Computed values

r²SCAN predicts that monoclinic YSc4GaN6 (#8) has a computed band gap of 0.85 eV.
rev-vdW-DF2 predicts that orthorhombic TiTaAl6 (#65) (-1.5% equibiaxial strain in (010)) has a computed band gap of 0.00 eV.
RPBE predicts that orthorhombic PdVSi2 (#26) has a computed band gap of 0.00 eV.
optB88-vdW predicts that monoclinic Pt3TeSe5 (#8) (-1.6% equibiaxial strain in (010)) has a computed band gap of 0.00 eV.
PBE gives orthorhombic Cr2PI (#31) (uniaxial strain ∥ [001]: +2%, transverse dimensions constant) a computed band gap of 0.00 eV.
rev-vdW-DF2 predicts that Hf2Ti2CN (Pm) has a computed band gap of 0.00 eV.
revPBE predicts that monoclinic Na6LiCuS4 (#12) has a computed band gap of 2.33 eV.
HSE06 predicts that trigonal PbZnSSe (#156) (pressurized to 2 GPa) has a computed band gap of 1.27 eV.
revPBE predicts that rhombohedral ordered Sn0.5Ge0.5Te (#166) (under +6.75% shear between [1-100] and [0001]) has a computed band gap of 0.00 eV.
Experiment gives InP (P63mc) a band gap of 1.42 eV (nanostructure, 300 K, photoluminescence). WC predicts that wurtzite indium monophosphide (-2% equibiaxial strain in (11-20)) has a computed band gap of 0.70 eV.
PBEsol gives monoclinic Pt6Si5 (#11) (under uniaxial strain of -3% in the [010] direction) a computed band gap of 0.00 eV.
HSE06@PBE predicts that rhombohedral Li2TaNbO6 (#148) (under uniaxial strain of +1% in the [1-100] direction) has a computed band gap of 4.80 eV.
PBEsol gives tetragonal Mn6InZnN2 (#123) (keeping the Mn6AgZnN2 lattice) a computed band gap of 0.00 eV.
rVV10 predicts that trigonal ZrSn3Se8 (#164) (+0.75% equibiaxial strain in (0001)) has a computed band gap of 0.21 eV.
Experimentally, Si0.5Ge0.5 (alloy, amorphous) has an optical gap of 1.45 eV (film, hydrogenated a-Si,Ge:H, about 50 at.% Ge, glow discharge, Tauc plot). PBE gives orthorhombic ordered Si0.5Ge0.5 (#62) a computed band gap of 0.27 eV.
PBE predicts that orthorhombic Hg2MgSe2Te (#71) has a computed band gap of 0.00 eV.
r²SCAN gives Cd3BiNAs2 (P-6m2) (at 4.5 GPa) a computed band gap of 0.00 eV.
Experimentally, ZrN (phase not stated) has a band gap of 0 eV (metallic, no gap). PBEsol predicts that hexagonal ZrN (zirconium(III) nitride) (#194) (initial structure: wurtzite) has a computed band gap of 0.00 eV.
HSE06@PBE predicts that CsLaNb2O7 (P4/mmm) has a computed band gap of 3.55 eV.
HSE06@PBE gives trigonal YLuAl2O6 (#164) (pressurized to 5 GPa) a computed band gap of 5.78 eV.
In experiments on HgS (P3221), the band gap is 2.0 eV. GW (G₀W₀@PBE) predicts that trigonal HgS (mercury(II) sulfide) (#154) has a computed band gap of 2.99 eV.
HSE06 gives NaBiSn2O6 (P4mm) (on the lattice of NaBiTi2O6) a computed band gap of 3.33 eV.
r²SCAN gives rhombohedral ordered MnS0.5Se0.5 (#166) (+3% equibiaxial strain in (0001)) a computed band gap of 1.78 eV.
PBE predicts that monoclinic AgCu5Sn2 (#6) (+1% equibiaxial strain in (010)) has a computed band gap of 0.00 eV.
PBEsol gives hexagonal ordered Sn0.5Si0.5C (#186) (ordering with P3m1 symmetry, 50% of pairs unlike) a computed band gap of 1.05 eV.
PBE+D3 predicts that rhombohedral ordered In0.5Ga0.5S (#160) has a computed band gap of 0.83 eV.
Experimentally, unstrained SiC (2H, P63mc) has a band gap of 3.2 eV. LAK gives 2H-carborundum (#186) (-1.5% equibiaxial strain in (0001)) a computed band gap of 3.00 eV.
PBEsol predicts that orthorhombic CdZnGeO4 (#74) ((010) plane strained biaxially by +1.5%, remaining dimensions unchanged) has a computed band gap of 0.63 eV.
PBEsol gives trigonal BaAlSiH (#156) (-2.4% equibiaxial strain in (0001)) a computed band gap of 0.73 eV.
PBEsol predicts that orthorhombic Sr2HfZrO6 (#25) has a computed band gap of 3.48 eV.
HSE06@PBE predicts that Ge3Si3N8 (P-6) (+1.5% biaxial strain in the (0001) plane, other dimensions held) has a computed band gap of 4.09 eV.
PW91 gives tetragonal PF4I (#129) a computed band gap of 1.96 eV.